First-principles data

formula; space group; system; functional; remark; calculated direct gap Eg,dir [eV]; measured
rhombohedral Mg2PBr; R3m; -; GW (G₀W₀@PBE); -; 1.484; -
hexagonal TiO2 (titanium(IV) oxide); P6222; +2% biaxial strain parallel to (10-10); PBE; -; 3.281; unstrained TiO2 (anatase, I41/amd): smallest direct gap = 3.5 eV
tetragonal ZrTiO4 (zirconium titanate); I-4m2; +2.4% strain applied along the [110] axis; r2SCAN+rVV10; -; 2.817; unstrained ZrTiO4 (alloy, Pbcn): band gap = 3.65 eV (diffuse reflectance at room temperature)
hexagonal boron nitride; -; -1% biaxial strain parallel to (0001); LDA; -; 3.409; BN (hexagonal (layered), P63/mmc): smallest direct gap = 6.42 eV (film, 300 K, photocurrent excitation spectroscopy)
trigonal GaAlN2; P3m1; -2.25% strain applied along the [0001] axis; GW (G₀W₀@PBE); -; 4.189; -
rhombohedral Ti4S7Se; R3m; using the Ge4S7Se cell parameters; B3LYP; doubtful: the step to a band edge, which was taken from another method's bands, may not hold here; 0.875; -
rhombohedral ZrSi6C7; R3m; -; PBEsol; -; 0.950; -
tetragonal CdZnSe2; P-4m2; -; HSE06@PBE; -; 1.543; CdZnSe2 (alloy, F-43m): band gap = 2.1 eV (experimental value quoted from Adachi's 2009 compilation)
monoclinic SnGe3Te4; C2/m; -; PBE0; doubtful: the k-points may have missed a band edge, or a crossing of bands; 0.511; -
BaSrHf2O6; I-42m; -; WC; -; 3.858; -
alpha-quartz germanium(IV) oxide; -; -; GW (G₀W₀@PBE); -; 6.025; band gap = 6.6 eV (hexagonal, quartz type)
In2AlGaAs4; Pm; +1.5% uniaxial strain along [100], other dimensions held; PBEsol; doubtful: the gap is so narrow that the bands may be crossed or inverted; 0.118; -